DFT results

MnVO4 (Cmmm) was studied in r²SCAN, where its volume equals 10 Å³ per atom.
Within r²SCAN, defect chalcopyrite zinc aluminum selenide is found to have an electronic permittivity by r2SCAN of 5.63.
Within r²SCAN, BaCrAs (P4/nmm) is found to have a largest atomic moment of 3.74 μB, a magnetisation of 0.00 T, a size of the spin polarisation at Fermi level of 0.0 % and a lead of parallel spins over the best other order of -348 meV per magnetic atom.
Within r²SCAN, ordered Na0.5Li0.5TaO3 (I4/mmm, No. 139) is found to have a calculated band gap of 2.9 eV.
La2SbH3 (P-3m1, No. 164) was studied in r²SCANh, where its calculated least direct gap equals 1.85 eV, its calculated band gap with spin-orbit coupling equals 1.33 eV, its density equals 6.01 g/cm³ and its energy above competing phases equals 23 meV/atom.
Within HSE, BaSr2CdSi2O8 (P-3, No. 147) is found to have a calculated band gap of 5.6 eV.
RbFeO2 (Pnma) was studied in GGA-PBE, where its calculated band gap equals 1.7 eV.
barium metaniobate (BaNb2O6) (P4/mmm, No. 123) was studied in r²SCAN, where its volume equals 14 Å³ per atom. Experiment gives BaNb2O6 (P21/c) a volume of 13.86 Å³/atom (diffraction).